Calculated properties

1. ReO3-type AlF3, +3% uniaxial strain along [001]: GW (G₀W₀@LDA) calculated E_gap 12.2 eV [measured: unstrained AlF3 (R-3c): band gap 11.0 eV (approximate value)]
2. TiO2 (space group P4_2/nmc, #137), on the lattice of HfO2: PBE+SOC calculated E_gap 1.8 eV [measured: unstrained TiO2 (tetragonal): band gap 3.1 eV]
3. TaNO (space group C2/m): HSE06@PBE calculated E_gap 3.6 eV [measured: band gap 2.03 eV (powder, optical)]
4. ordered ZnS0.75Se0.25 (space group Pm, #6), +1.5% uniaxial strain along [001], other dimensions held: HSE06@PBE calculated E_gap 2.8 eV
5. SnSi5C6 (space group Pm, #6), -0.75% biaxial strain in the (001) plane: PBE0@PBE calculated E_gap 2.4 eV
6. ScNa3Cl6 (space group P2_1/c, #14), -2.4% biaxial strain in the (001) plane, other dimensions held: HSE06 calculated E_gap 5.7 eV
7. ordered Cd0.5Zn0.5WO4 (space group P2, #3): PBE0@PBE calculated E_gap 5.4 eV
8. Ni2CoFe (space group Pmm2, #25), -3% biaxial strain in the (001) plane: PBEsol calculated E_gap 0.0 eV
9. NiMnF4 (space group Cmmm, #65): PBEsol calculated E_gap 0.5 eV
10. Sb2SeTe2 (space group R3m, #160): r²SCAN+rVV10 calculated E_gap 0.5 eV [measured: Sb2SeTe2 (alloy, R-3m): band gap 0.38 eV (4.2 K, infrared transmission)]
11. GeSi3C4 (space group Pmm2), -2% biaxial strain in the (001) plane: r²SCAN+rVV10 calculated E_gap 0.0 eV
12. alpha-Sr3P2O8 (space group R-3m, #166), +1% uniaxial strain along [11-20]: WC calculated E_gap 5.6 eV
13. hexagonal La2O3 (space group P-3m1, #164), +0.8% biaxial strain in the (0001) plane: HSE06@PBE calculated E_gap 5.7 eV [measured: unstrained La2O3 (P-3m1): band gap 5.5 eV (optical edge)]
14. cubic Na3SbSe4 (space group I-43m, #217): HSE03 calculated E_gap 1.6 eV
15. ordered WS0.5Se1.5, two-dimensional structure: PBE0@PBE calculated E_gap 2.7 eV
16. ordered Al0.5In0.5GaZnO4 (space group Pm, #6): HSE06@PBE calculated E_gap 3.4 eV
17. MoGe (space group P213), +2% biaxial strain in the (001) plane: r2SCAN calculated E_gap 0.0 eV
18. GaSe (space group P6_3/mmc, #194), +3% biaxial strain in the (11-20) plane: MS2 calculated E_gap 0.0 eV [measured: unstrained GaSe (P-6m2): band gap 1.99 eV (micro-photoluminescence peak at room temperature)]
19. GaAuTe2 (space group P-6m2, #187): PBE+D3 calculated E_gap 0.0 eV
20. fluorite CdF2 (space group Fm-3m, #225): r2SCAN calculated E_gap 3.4 eV [measured: band gap 8.0 eV (cubic fluorite)]
21. ZrTe2, two-dimensional structure: rSCAN calculated E_gap 0.0 eV
22. TaLi2SbO6 (space group R3, #146), +4.5% shear strain between [0001] and [11-20]: HSE06@PBE calculated E_gap 4.8 eV
23. ordered In0.5Ga0.5P0.5Sb0.5 (space group Pmm2, #25), +1.6% biaxial strain in the (010) plane, other dimensions held: PBEsol calculated E_gap 0.0 eV
24. ordered Ga0.5Al0.5Sb (space group Cm, #8), +4.5% shear strain between [100] and [010]: HSE06@PBE calculated E_gap 0.9 eV
25. Zn4HgAs3 (space group P4/mmm, #123): PBE calculated E_gap 0.0 eV
26. ordered SrZr0.5Hf0.5O3 (space group Amm2, #38), at 2 GPa: PBE calculated E_gap 3.6 eV
27. MgS (space group P63mc): PBEsol+D3(BJ) calculated E_gap 3.2 eV
28. Au3CsSe2 (space group P-3m1, #164), -1.5% biaxial strain in the (10-10) plane: HSE06@PBE calculated E_gap 2.0 eV
29. SnCdCa2F8 (space group P4mm, #99): HSE06@PBE calculated E_gap 3.4 eV
30. HfPtS4 (space group P2/m), +2% biaxial strain in the (100) plane: GW (G₀W₀@PBE) (remark: doubtful: the step to a band edge, which was taken from another method's bands, may not hold here) calculated E_gap 1.3 eV
31. GaIn2P3 (space group P3m1, #156), +1.5% uniaxial strain along [0001], other dimensions held: PBE calculated E_gap 0.5 eV
32. α-AlLiO2, -1% biaxial strain in the (0001) plane: HSE06@PBE calculated E_gap 8.3 eV